Formula, Space group, Case, Method, Result, observed
MoTe8W3, "Imm2, No. 44", -1% biaxial strain parallel to (010), PBE0, calculated minimum direct energy gap 2.077 eV, -
rutile SnO2, P42/mnm, on the lattice of ZrO2, PBE0, calculated minimum direct energy gap 3.006 eV, unstrained SnO2 (P42/mnm): band gap = 3.6 eV (bulk)
Mg2Pb4Se5Te, "P-3m1, No. 164", +1.2% biaxial strain parallel to (11-20), DFT-HSE06, calculated minimum direct energy gap 0.959 eV; hole effective mass mh* harmonically averaged over directions 0.174 m0; strain energy 2.235 meV atom⁻¹; mean in-plane stress σ∥ (positive = tensile) 1.070 GPa, -
AgAlSnTe4, "I-4, No. 82", -, DFT-HSE06, calculated minimum direct energy gap 1.586 eV, -
BiGeI6Tl, "P312, No. 149", in the unit cell of CsGeBiI6, r²SCAN+D3(BJ), calculated minimum direct energy gap 2.407 eV, -
Cd4SSeTe2, "I-4, No. 82", -, DFT-HSE06, calculated minimum direct energy gap 1.499 eV, -
Cs2HfO3, "Cmce, No. 64", -, DD-RSH-CAM, calculated minimum direct energy gap 6.726 eV, -
HfSn2Se6, C2/m, -, HSE12s, calculated minimum direct energy gap 1.361 eV, -
Na2PtC6N6, P-31m, +0.5% biaxial strain in the (0001) plane, DFT-r2SCAN, calculated minimum direct energy gap 5.929 eV, -
2H-InAgO2, P63/mmc, -, DFT-HSE06, calculated minimum direct energy gap 2.593 eV, "InAgO2 (3-layer polytype, R-3m): smallest direct gap = 3.0 eV (powder, diffuse reflectance)"
ilmenite-type lithium niobate, -, +1.5% uniaxial deformation along [1-100], QSGW, calculated minimum direct energy gap 6.938 eV, unstrained LiNbO3 (R3c): smallest direct gap = 4.12 eV (optical absorption)
SnSi5, Fmm2, -, TASK, calculated minimum direct energy gap 0.580 eV, -
HCl (hydrogen chloride), "Pnma, No. 62", external pressure of 3 GPa, TASK, calculated minimum direct energy gap 7.134 eV, -
4H-silicon carbide, -, +1.5% [1-100]/[11-20] shear strain, DD-r²SCANH, calculated minimum direct energy gap 4.626 eV, "unstrained SiC (cubic, F-43m): smallest direct gap = 6.0 eV (300 K)"
Ga4NP3, P3m1, -, r²SCANh, calculated minimum direct energy gap 0.226 eV, -
O8SiZr3, "I-42m, No. 121", -, AM05, calculated minimum direct energy gap 4.188 eV, -
HfMo2O10Zr, "P-1, No. 2", -, DFT-PBEsol, calculated minimum direct energy gap 2.079 eV, -
Al5InSb6, "Pm, No. 6", +1% biaxial (001) strain at constant perpendicular cell length, HSE06@PBE, calculated minimum direct energy gap 1.661 eV, -
As4BaCaMg4, "Cmmm, No. 65", -, DFT-HSE06, calculated minimum direct energy gap 1.332 eV; optical transition energy (median) 4.089 eV, -
C28H26N4S4, "P-1, No. 2", external pressure of 1.5 GPa, MVS, calculated minimum direct energy gap 0.889 eV, -
C17H22B10, "P-1, No. 2", external pressure of 1 GPa, HSE06+D3(BJ), calculated minimum direct energy gap 2.763 eV; hole effective mass mh* harmonically averaged over directions 3.442 m0, -
AlGa4InO12Sc2, "C2, No. 5", "uniaxially strained by +2% along [100], zero transverse strain", DD-r²SCANH, calculated minimum direct energy gap 5.577 eV, -
CaPb2Hf3O9, Cmmm, at 4.5 GPa, TM, calculated minimum direct energy gap 3.191 eV, -
Mg2Hg3Zn2Te7, R3m, -, revPBE0, calculated minimum direct energy gap 1.670 eV, -